First-principles data

PET-OMAD-S (machine-learned potential) run on aluminum antimonide (AlSb) (Cmcm, No. 63) finished: volume = 23.1 Å³/atom; vs lab value: AlSb (F-43m): volume = 28.86 Å³/atom (diffraction)
Stillinger-Weber (force field) run on wurtzite zinc telluride (P63mc, No. 186) finished: volume = 28.4 Å³/atom; vs lab value: volume = 27.59 Å³/atom (diffraction)